r²SCAN run on Ti3SnN (space group Cmcm, orthorhombic) finished: mean atomic volume = 14.9 Å3/atom
r²SCAN+rVV10 run on LaZnGeH (space group P3m1, trigonal) finished: mean atomic volume = 17.3 Å3/atom
r²SCANh run on BeSnAsP (space group Cc, monoclinic) finished: mean atomic volume = 20.9 Å3/atom
r²SCAN run on TlNbSe2 (space group P-6m2) finished: mean atomic volume = 23.1 Å3/atom
r²SCAN run on Ag2Au2In (space group C2/c, monoclinic) finished: mean atomic volume = 18.2 Å3/atom
r²SCAN+U run on SrCaCu(PO4)2 (space group P-1) finished: mean atomic volume = 12.5 Å3/atom
r²SCAN+U run on Cu2MoO4 (space group Fddd, orthorhombic) finished: mean atomic volume = 14.3 Å3/atom
r²SCAN run on Ta5Ga3 (space group I4/mcm, tetragonal) finished: mean atomic volume = 16.6 Å3/atom
r²SCAN run on Tm2Ni2Sn (space group P4/mbm, tetragonal) finished: mean atomic volume = 18.8 Å3/atom
HSE run on Ag2GaAlO4 (space group P-3m1, trigonal) finished: mean atomic volume = 11.5 Å3/atom
r²SCAN run on LiV2N3 (space group Cmcm, orthorhombic) finished: mean atomic volume = 10.1 Å3/atom
r²SCAN+rVV10 run on TaNi4Al3 (space group R-3m) finished: mean atomic volume = 12.4 Å3/atom
GGA-PBEsol run on Pd5Pt2 (space group C2/m, monoclinic) finished: mean atomic volume = 14.7 Å3/atom
r²SCAN run on Ta2Ge (space group Pnma, orthorhombic) finished: mean atomic volume = 16.9 Å3/atom
r²SCAN run on RaB6 (space group Pm-3m, cubic) finished: mean atomic volume = 11.5 Å3/atom
r²SCAN run on Mg2PbN (space group P-3m1, trigonal) finished: mean atomic volume = 17.8 Å3/atom
r²SCAN+rVV10 run on LaSnO (space group P4/nmm, tetragonal) finished: mean atomic volume = 23.1 Å3/atom
r²SCAN+rVV10 run on BeB2C2 (space group Pmmn) finished: mean atomic volume = 7.8 Å3/atom
r²SCAN run on PrPd2O4 (space group I41/a) finished: mean atomic volume = 12.7 Å3/atom
r²SCAN run on Cu2FeGeS4 (space group I-42m) finished: mean atomic volume = 18.4 Å3/atom [measured: volume 18.63 Å³/atom (diffraction)]
r²SCAN run on Cu3Se2S (space group Cmcm, orthorhombic) finished: mean atomic volume = 18.4 Å3/atom
r²SCAN run on Zr2BS (space group R-3m, rhombohedral) finished: mean atomic volume = 16.5 Å3/atom
rev-vdW-DF2 run on BaCu (space group Cmcm, orthorhombic) finished: mean atomic volume = 31.8 Å3/atom
r²SCAN run on Mn4C (space group Pm-3m) finished: mean atomic volume = 12.8 Å3/atom
r²SCAN run on Y2NS (space group R-3m, rhombohedral) finished: mean atomic volume = 17.7 Å3/atom
r²SCAN+rVV10 run on tetradymite-type Sb2Te2Se finished: mean atomic volume = 31.1 Å3/atom [measured: volume 30.32 Å³/atom (302 K, diffraction)]
r²SCAN+rVV10 run on Pt2S3 (space group R-3m) finished: mean atomic volume = 18.0 Å3/atom
r²SCAN+rVV10 run on Th4OsBi3 (space group P2/c, monoclinic) finished: mean atomic volume = 32.2 Å3/atom
r²SCAN run on CuGa5S8 (space group P-42m, tetragonal) finished: mean atomic volume = 20.6 Å3/atom
r²SCAN run on Y3AgN (space group Imma, orthorhombic) finished: mean atomic volume = 21.7 Å3/atom
r²SCAN run on YCuAl (space group P-62m, hexagonal) finished: mean atomic volume = 19.0 Å3/atom
r²SCAN0 run on K3Ca2SbO6 (space group C2/m) finished: mean atomic volume = 14.9 Å3/atom